DFT-PBEsol predicts that rhombohedral Cr<sub>3</sub>Bi<sub>2</sub> intermetallic (R-3m) (remark: without LO-TO splitting) has a maximum zone-center phonon frequency (no LO-TO splitting) of 326 cm^-1.
MACE-MPA-0 (machine-learned potential) gives orthorhombic CaLaPd<sub>6</sub>Au<sub>4</sub> intermetallic (Immm) (remark: without LO-TO splitting) a maximum zone-center phonon frequency (no LO-TO splitting) of 216 cm^-1.
DFT-PBEsol gives monoclinic Li<sub>2</sub>BiSbSe<sub>4</sub> (P2/m) (remark: without LO-TO splitting) a maximum zone-center phonon frequency (no LO-TO splitting) of 239 cm^-1.
PET-MAD-S 1.6 (machine-learned potential) gives tetragonal Cd<sub>5</sub>Cu intermetallic (P4/mmm) (remark: without LO-TO splitting) a maximum zone-center phonon frequency (no LO-TO splitting) of 156 cm^-1.
hybrid DFT (HSE06) predicts that tetragonal barium tantalum tin oxide (Ba<sub>2</sub>TaSnO<sub>6</sub>) (P4/mmm) (remark: without LO-TO splitting) has a maximum zone-center phonon frequency (no LO-TO splitting) of 641 cm^-1.
MEAM (force field) gives VNi (P21/m) (+0.8% uniaxial strain along [010]) (remark: without LO-TO splitting) a maximum zone-center phonon frequency (no LO-TO splitting) of 345 cm^-1.
PBEsol+D3(BJ) predicts that anti-ReO3 copper(I) nitride ((001) plane strained biaxially by +2.25%, remaining dimensions unchanged) (remark: without LO-TO splitting) has a maximum zone-center phonon frequency (no LO-TO splitting) of 735 cm^-1. Experimentally, Cu3N (cubic anti-ReO3, Pm-3m) has a highest zone-centre phonon of 629.1 cm⁻¹ (film, FTIR reflectivity and transmissivity).
PET-OMAD-S (machine-learned potential) gives monoclinic magnesium hafnium oxide (Mg<sub>2</sub>HfO<sub>4</sub>) (C2/m) (remark: without LO-TO splitting) a maximum zone-center phonon frequency (no LO-TO splitting) of 713 cm^-1.
hybrid DFT (HSE06) gives cubic PdSn<sub>2</sub> intermetallic (Fm-3m) (+3% uniaxial strain parallel to [001]) (remark: doubtful: the k-mesh, or the interpolation on it, may be too coarse; without LO-TO splitting) a maximum zone-center phonon frequency (no LO-TO splitting) of 140 cm^-1.
hybrid DFT (HSE06) gives tetragonal SrLiZn intermetallic (P4/nmm) (remark: doubtful: it relaxed to a cell whose proportions differ from the given one's by over 8%; without LO-TO splitting) a maximum zone-center phonon frequency (no LO-TO splitting) of 286 cm^-1.
PET-OMAD-S (machine-learned potential) gives orthorhombic magnesium yttrium oxide (MgY<sub>2</sub>O<sub>4</sub>) (Imma) (remark: without LO-TO splitting) a maximum zone-center phonon frequency (no LO-TO splitting) of 647 cm^-1.
PET-OMat-S (machine-learned potential) predicts that cubic TiFeCuIn intermetallic (F-43m) (remark: not the ground state; without LO-TO splitting) has a maximum zone-center phonon frequency (no LO-TO splitting) of 216 cm^-1.
hybrid DFT (HSE06) predicts that orthorhombic La<sub>4</sub>NiAl<sub>3</sub> intermetallic (Pmm2) (with the lattice vectors of La<sub>4</sub>NiGa<sub>3</sub>) (remark: without LO-TO splitting) has a maximum zone-center phonon frequency (no LO-TO splitting) of 345 cm^-1.
r2SCAN+rVV10 predicts that trigonal VInSbF<sub>6</sub> (P3) (biaxial ε<sub>∥</sub> = +1%, (0001) plane) (remark: without LO-TO splitting) has a maximum zone-center phonon frequency (no LO-TO splitting) of 457 cm^-1.
DFT-PBEsol predicts that tetragonal bismuth oxyselenide (Bi<sub>2</sub>O<sub>2</sub>Se) (I4/mmm) (remark: without LO-TO splitting) has a maximum zone-center phonon frequency (no LO-TO splitting) of 433 cm^-1.
SevenNet-0 (machine-learned potential) predicts that GeSi11C2 (R3m) (-2.4% uniaxial strain along [0001]) (remark: without LO-TO splitting) has a maximum zone-center phonon frequency (no LO-TO splitting) of 687 cm^-1.
DFT-PBEsol gives triclinic Ba<sub>2</sub>Sr<sub>2</sub>Ti<sub>2</sub>Te<sub>7</sub>Se (P1) (remark: without LO-TO splitting) a maximum zone-center phonon frequency (no LO-TO splitting) of 336 cm^-1.
PET-MAD-S 1.6 (machine-learned potential) predicts that Cd3Zn2SeSTe3 (Cm, monoclinic) (remark: without LO-TO splitting) has a maximum zone-center phonon frequency (no LO-TO splitting) of 277 cm^-1.
PET-OMat-S (machine-learned potential) predicts that orthorhombic In<sub>6</sub>PSb<sub>5</sub> (Pmm2) (remark: without LO-TO splitting) has a maximum zone-center phonon frequency (no LO-TO splitting) of 278 cm^-1.
hybrid DFT (HSE06) predicts that rhombohedral Cd<sub>3</sub>HgS<sub>2</sub>Se<sub>2</sub> (R3m) (+3.38% [0001]/[11-20] shear strain) (remark: without LO-TO splitting) has a maximum zone-center phonon frequency (no LO-TO splitting) of 283 cm^-1.
DFT-PBEsol predicts that trigonal HfZr<sub>2</sub>SiC<sub>4</sub> (P3m1) (biaxial ε<sub>∥</sub> = -1.5%, (11-20) plane) (remark: without LO-TO splitting) has a maximum zone-center phonon frequency (no LO-TO splitting) of 766 cm^-1.
DFT (r2SCAN) gives trigonal CaInGeH (P3m1) (remark: without LO-TO splitting) a maximum zone-center phonon frequency (no LO-TO splitting) of 1178 cm^-1.
DFT (r2SCAN) predicts that rhombohedral Zr<sub>2</sub>Ti<sub>3</sub>Ir intermetallic (R-3m) (remark: without LO-TO splitting) has a maximum zone-center phonon frequency (no LO-TO splitting) of 336 cm^-1.
DFT (r2SCAN) predicts that cubic BaSrZnMoO<sub>6</sub> (F-43m) (remark: without LO-TO splitting) has a maximum zone-center phonon frequency (no LO-TO splitting) of 807 cm^-1.
hybrid DFT (HSE06) gives KCdSbCl6 (P312) (-3% biaxial strain in the (0001) plane) (remark: without LO-TO splitting) a maximum zone-center phonon frequency (no LO-TO splitting) of 255 cm^-1.
DFT (r2SCAN) predicts that monoclinic copper mercury indium telluride (CuHg<sub>2</sub>InTe<sub>4</sub>) (Cm) (biaxial ε<sub>∥</sub> = +2.4%, (010) plane) (remark: without LO-TO splitting) has a maximum zone-center phonon frequency (no LO-TO splitting) of 161 cm^-1.
DFT (r2SCAN) gives triclinic BeCu<sub>2</sub>SnSeS<sub>3</sub> (P1) (pressure: 10 GPa) (remark: without LO-TO splitting) a maximum zone-center phonon frequency (no LO-TO splitting) of 603 cm^-1.
DFT-PBEsol gives Na3InI2Cl4 (P-1) (+1% biaxial strain in the (001) plane) (remark: without LO-TO splitting) a maximum zone-center phonon frequency (no LO-TO splitting) of 224 cm^-1.
r2SCAN+D3(BJ) gives rhombohedral Sb<sub>2</sub>Se<sub>2</sub>Te (R3m) (-1.2% uniaxial strain parallel to [1-100]) (remark: without LO-TO splitting) a maximum zone-center phonon frequency (no LO-TO splitting) of 197 cm^-1.
DFT (r2SCAN) gives rhombohedral zinc selenide (ZnSe) (R3m) (biaxial ε<sub>∥</sub> = +2%, (0001) plane) (remark: without LO-TO splitting) a maximum zone-center phonon frequency (no LO-TO splitting) of 232 cm^-1. When unstrained ZnSe (zinc blende, F-43m) is measured, the highest zone-centre phonon is 205 cm⁻¹ (powder, 300 K, Raman scattering).
DFT-PBEsol predicts that cubic ReCu<sub>4</sub>In intermetallic (F-43m) (remark: without LO-TO splitting) has a maximum zone-center phonon frequency (no LO-TO splitting) of 364 cm^-1.
DFT-PBEsol gives CaAuPdGe2 (I-4m2) (remark: without LO-TO splitting) a maximum zone-center phonon frequency (no LO-TO splitting) of 244 cm^-1.